Calculated properties

zinc monoxide in F4̄3m, P = 9 GPa / r2SCAN / cell volume per atom: 11.3 Å³ per atom [measured: ZnO (P63mc) at ambient pressure: volume 11.90 Å³/atom (293 K, diffraction)]
TaNbC₂ in R3̄m / PET-OMAD-S (machine-learned potential) / cell volume per atom: 11.0 Å³ per atom
CaF2-type nickel disilicide, P = 8 GPa / PBE / cell volume per atom: 12.8 Å³ per atom [measured: NiSi2 (Fm-3m) at ambient pressure: volume 13.17 Å³/atom (diffraction)]
Li₈Te₃S in Pm3̄m / PET-OMAD-S (machine-learned potential) / cell volume per atom: 20.4 Å³ per atom